PdSn3 (Cmce): calculated and measured properties

Volume
- calculated, SevenNet-0 (machine-learned potential): 23.8 Å³/atom
- calculated, GGA-PBE: 23.66 Å³/atom
- calculated, r2SCAN meta-GGA: 22.96 Å³/atom
- calculated, r2SCAN+rVV10: 22.58 Å³/atom
- calculated, GGA-PBEsol: 22.32 Å³/atom
- calculated, PET-OMat-S (machine-learned potential): 23.7 Å³/atom
- lab: 22.45 Å³/atom (diffraction)
- lab: 22.60 Å³/atom (diffraction)